Computed values

Q: What does PBEsol give for RbAg3Se2 (P-3m1)?
A: The volume is 29.8 Å³ per atom.
In the lab, RbAg3Se2 (C2/m) shows a volume of 24.75 Å³/atom (diffraction).

Task: estimate the r²SCAN result for LaAgO (P4/nmm, tetragonal).
Answer: volume 21.4 Å³ per atom